DFT results

Q: What does r2SCAN+rVV10 give for Hg3K2Se4 (space group #60)?
A: The volume is 29.0 Å³ per atom.

Q: What does r2SCAN+rVV10 give for K2Si5S11 (space group #1)?
A: The volume is 22.9 Å³ per atom.

Task: estimate the HSE06 hybrid DFT result for Pb3Cl5F (space group #44).
Answer: volume 28.4 Å³ per atom

Q: What does DFT (PBE) give for AuRb (space group #194)?
A: The volume is 45.2 Å³ per atom.
Measurements on AuRb (Pm-3m) find a volume of 34.41 Å³/atom (293 K, diffraction).